{"formula": "Zr2LuTlO6", "sg": "R-3", "xc": "r²SCAN", "bulk modulus B_0 [GPa]": 59}
{"formula": "3R-NbS2", "xc": "r²SCAN+rVV10", "bulk modulus B_0 [GPa]": 51, "experimental value": "bulk modulus = 57 GPa (3-layer polytype, powder X-ray diffraction in a diamond anvil cell to 14 GPa)"}
{"formula": "Al6Sc4CaO16", "sg": "C2/m", "xc": "r²SCAN", "bulk modulus B_0 [GPa]": 156}
{"formula": "Al2ZnGeN4", "sg": "I-42m", "xc": "r²SCAN", "bulk modulus B_0 [GPa]": 200}